DFT results

YNbO4 (space group P21)
functional: SevenNet-l3i5 (machine-learned potential)
shear modulus (VRH average): 65.48 GPa
polycrystalline Young's modulus (Hill): 169.7 GPa
Poisson's ratio (Voigt–Reuss–Hill average): 0.296
aggregate compressional wave velocity VP: 6.450 km/s
vt (polycrystal): 3.474 km/s
elastic Debye temperature θD: 497.0 K

AlScCl6 (space group R3, No. 146)
functional: PET-OMat-S+D3(BJ) (machine-learned potential)
shear modulus (VRH average): 9.46 GPa
polycrystalline Young's modulus (Hill): 24.26 GPa
elastic modulus C11: 53.61 GPa
elastic modulus C12: 21.29 GPa
elastic modulus C13: 4.18 GPa
elastic modulus C33: 22.67 GPa

Ba3CdV2O9 (space group P-3m1)
functional: SevenNet-0 (machine-learned potential)
shear modulus (VRH average): 45.69 GPa
polycrystalline Young's modulus (Hill): 121.0 GPa
elastic modulus C11: 189.0 GPa
elastic modulus C12: 90.79 GPa
elastic modulus C13: 77.50 GPa
elastic modulus C33: 164.7 GPa

Ta2WCN2 (space group P-6m2)
functional: PET-OMat-S (machine-learned potential)
shear modulus (VRH average): 192.5 GPa
polycrystalline Young's modulus (Hill): 484.1 GPa
elastic modulus C11: 598.1 GPa
elastic modulus C12: 189.2 GPa
elastic modulus C13: 190.8 GPa
elastic modulus C33: 663.9 GPa

LaSH (space group P4/nmm, No. 129)
functional: DFT (PBE)
shear modulus (VRH average): 39.73 GPa
polycrystalline Young's modulus (Hill): 100.9 GPa
elastic modulus C11: 144.2 GPa
elastic modulus C12: 59.17 GPa
elastic modulus C13: 51.97 GPa
elastic modulus C33: 78.92 GPa

Zn2HfTiO6 (space group C2/m, No. 12)
functional: MACE-MPA-0 (machine-learned potential)
shear modulus (VRH average): 71.80 GPa
polycrystalline Young's modulus (Hill): 183.2 GPa

t-Te
functional: DFT (PBE)
shear modulus (VRH average): 14.91 GPa
polycrystalline Young's modulus (Hill): 36.10 GPa
elastic modulus C11: 28.85 GPa
elastic modulus C12: 6.66 GPa
elastic modulus C13: 19.94 GPa
experiment: shear modulus = 15.5 GPa (trigonal, polycrystal, 293 K), Young's modulus = 41.2 GPa (A8), C11 = 34.4 GPa (single crystal), C12 = 8.45 GPa (single crystal), C13 = 24.9 GPa (trigonal, single crystal, constant electric field)

Sc3InGa2N6 (space group P3m1, No. 156)
functional: PET-OMat-S+D3(BJ) (machine-learned potential)
shear modulus (VRH average): 101.0 GPa
polycrystalline Young's modulus (Hill): 259.4 GPa
elastic modulus C11: 373.4 GPa
elastic modulus C12: 137.5 GPa
elastic modulus C13: 98.31 GPa
elastic modulus C33: 383.2 GPa

SrPBr (space group I4mm)
functional: MACE-MPA-0 (machine-learned potential)
shear modulus (VRH average): 10.83 GPa
polycrystalline Young's modulus (Hill): 26.55 GPa
elastic modulus C11: 60.86 GPa
elastic modulus C12: 22.17 GPa
elastic modulus C13: 0.37 GPa
elastic modulus C33: 16.19 GPa

Al4P3As (space group Amm2, No. 38)
functional: GFN1-xTB (tight binding)
shear modulus (VRH average): 35.64 GPa
polycrystalline Young's modulus (Hill): 91.37 GPa
Poisson's ratio (Voigt–Reuss–Hill average): 0.282
hardness (Vickers, empirical estimate): 5.382 GPa
aggregate compressional wave velocity VP: 6.625 km/s
vt (polycrystal): 3.652 km/s

FeNiTi2O6 (space group R3, No. 146)
functional: SevenNet-0 (machine-learned potential)
shear modulus (VRH average): 27.29 GPa
polycrystalline Young's modulus (Hill): 76.55 GPa
elastic modulus C11: 214.3 GPa
elastic modulus C12: 122.8 GPa
elastic modulus C13: 87.43 GPa
elastic modulus C33: 172.5 GPa

Zn5S4Se (space group R3m, No. 160)
functional: MACE-MPA-0 (machine-learned potential)
shear modulus (VRH average): 30.15 GPa
polycrystalline Young's modulus (Hill): 78.57 GPa
elastic modulus C11: 109.8 GPa
elastic modulus C12: 51.32 GPa
elastic modulus C13: 36.97 GPa
elastic modulus C33: 127.8 GPa

Zr10AlGaSb6 (space group P-31m, No. 162)
functional: PET-MAD-S 1.6 (machine-learned potential)
shear modulus (VRH average): 58.63 GPa
polycrystalline Young's modulus (Hill): 147.5 GPa
elastic modulus C11: 187.3 GPa
elastic modulus C12: 63.21 GPa
elastic modulus C13: 55.83 GPa
elastic modulus C33: 189.8 GPa

Mn6SnGe (space group P4/mmm, No. 123)
functional: SevenNet-l3i5 (machine-learned potential)
remark: not the ground state
shear modulus (VRH average): 59.38 GPa
polycrystalline Young's modulus (Hill): 149.2 GPa
elastic modulus C11: 188.6 GPa
elastic modulus C12: 35.45 GPa
elastic modulus C13: 78.94 GPa
elastic modulus C33: 156.3 GPa

NiCoIn (space group P63/mmc)
functional: PET-OMat-S (machine-learned potential)
shear modulus (VRH average): 31.24 GPa
polycrystalline Young's modulus (Hill): 86.99 GPa
elastic modulus C11: 199.9 GPa
elastic modulus C12: 157.4 GPa
elastic modulus C13: 46.78 GPa
elastic modulus C33: 310.3 GPa

Sr2HfSnO6 (space group P4/m, No. 83)
functional: SevenNet-0 (machine-learned potential)
shear modulus (VRH average): 84.89 GPa
polycrystalline Young's modulus (Hill): 213.4 GPa
elastic modulus C11: 230.7 GPa
elastic modulus C12: 89.43 GPa
elastic modulus C13: 94.74 GPa
elastic modulus C33: 308.7 GPa